## Pt<sub>2</sub>Cu<sub>3</sub>Al<sub>5</sub> (P4/mmm, tetragonal)
EAM (force field) results
remark: doubtful: it relaxed to a cell whose proportions differ from the given one's by over 8%
volume: 14.7 Å³/atom

## Y2Co5As2 (P4/mmm)
LDA results
volume: 14.1 Å³/atom

## HfTi<sub>2</sub>Zn<sub>3</sub> (P4/mmm, tetragonal)
HSEsol results
volume: 15.7 Å³/atom

## SrB2PbO6 (R-3)
PBEsol results
volume: 12.6 Å³/atom

## TiLi (P4/nmm, tetragonal)
OFR2 results
volume: 18.3 Å³/atom

## Ti<sub>3</sub>O (R32, rhombohedral), P = 6 GPa
r2SCAN results
volume: 13.2 Å³/atom
lab value: Ti3O (P-31c) at ambient pressure: volume 13.72 Å³/atom (diffraction)

## Pd<sub>2</sub>Ni (Pnma, orthorhombic), (010)-layered antiferromagnetic order
r2SCAN results
volume: 13.9 Å³/atom

## TiMoReS6 (Cm), +3.6% uniaxial strain along [100]
rev-vdW-DF2 results
volume: 18.1 Å³/atom

## CdS (R3m, rhombohedral), under uniaxial strain of +3% in the [1-100] direction
LDA results
volume: 23.8 Å³/atom
lab value: unstrained CdS (F-43m): volume 24.81 Å³/atom (diffraction)

## CaNiGe<sub>2</sub> (Cmcm, orthorhombic)
PBEsol results
volume: 17.9 Å³/atom

## HT-TiPtGe (Pnma, orthorhombic), -2.25% biaxial strain parallel to (001)
PET-OMat-S (machine-learned potential) results
volume: 15.4 Å³/atom

## Ga<sub>3</sub>In<sub>4</sub>As<sub>4</sub>Sb<sub>3</sub> (R3m, rhombohedral), +1% biaxial strain parallel to (0001)
PBEsol results
volume: 28.8 Å³/atom

## ordered HgIn<sub>0.5</sub>Al<sub>0.5</sub>Cl<sub>2</sub> (Cm, monoclinic)
PET-OMat-S (machine-learned potential) results
remark: doubtful: it relaxed to a cell whose proportions differ from the given one's by over 8%
volume: 36.7 Å³/atom

## Sr<sub>2</sub>RhFeSi<sub>2</sub> (P-4m2, tetragonal)
SevenNet-l3i5 (machine-learned potential) results
volume: 26.2 Å³/atom

## Pt<sub>2</sub>Ni<sub>2</sub>AgRu<sub>3</sub> (P1, triclinic)
PET-OMat-S (machine-learned potential) results
volume: 14.0 Å³/atom

## CrCo<sub>2</sub> (Cmcm, orthorhombic), -1% biaxial strain parallel to (001)
MEAM (force field) results
volume: 11.1 Å³/atom

## C<sub>12</sub>H<sub>4</sub>N<sub>2</sub>Se<sub>2</sub> (P-1, triclinic)
r²SCAN+rVV10 results
volume: 12.6 Å³/atom

## Ni<sub>3</sub>In<sub>4</sub>Sn (P4mm, tetragonal)
PET-OMat-S (machine-learned potential) results
volume: 18.9 Å³/atom

## ordered In<sub>0.875</sub>Ga<sub>0.125</sub>Se<sub>0.5</sub>S<sub>0.5</sub> (P3m1, trigonal)
HSE06+D3 results
volume: 27.9 Å³/atom

## ZrPtSe3Te (Cm), at 0.5 GPa
rev-vdW-DF2 results
volume: 24.7 Å³/atom

## Zr<sub>2</sub>O (P4<sub>2</sub>/mnm, tetragonal)
r²SCAN+SOC results
volume: 16.0 Å³/atom

## C<sub>8</sub>H<sub>4</sub>N<sub>2</sub> (P2<sub>1</sub>/c, monoclinic), P = 0.5 GPa
rVV10 results
volume: 10.6 Å³/atom
lab value: C8H4N2 (P21/c) at ambient pressure: volume 11.77 Å³/atom (293 K, diffraction)

## Mo<sub>2</sub>GaC (R3m, rhombohedral)
GAM results
volume: 13.0 Å³/atom

## NaCuSe (P6<sub>3</sub>/mmc, hexagonal)
PBEsol results
volume: 19.8 Å³/atom
lab value: NaCuSe (P4/nmm): volume 19.11 Å³/atom (diffraction)

## Sb<sub>2</sub>CrO<sub>2</sub>S<sub>3</sub> (I4/mmm, tetragonal), (001)-layered antiferromagnetic order
PBEsol results
volume: 15.6 Å³/atom

## CrMn<sub>3</sub>P<sub>4</sub> (Pm, monoclinic)
PET-OMat-S (machine-learned potential) results
volume: 12.2 Å³/atom

## SrNbPO<sub>2</sub> (P4/mmm, tetragonal)
MS-PBEl results
volume: 16.9 Å³/atom

## MnFeCo4Ga2 (R-3m), R-3m order with 50% unlike pairs
PBEsol results
volume: 11.3 Å³/atom

## Ta<sub>6</sub>Mo (I4/mmm, tetragonal), P = 1.5 GPa
PET-OMAD-S (machine-learned potential) results
volume: 17.1 Å³/atom

## MgZrF6 (P4/mmm), +1.6% biaxial strain in the (001) plane
OFR2 results
volume: 17.0 Å³/atom

## Ta<sub>2</sub>RuGe<sub>2</sub> (P4/mbm, tetragonal)
HSE06 results
volume: 15.8 Å³/atom

## CrPd<sub>5</sub>Te (P4/mmm, tetragonal), P = 8 GPa
r2SCAN results
volume: 16.1 Å³/atom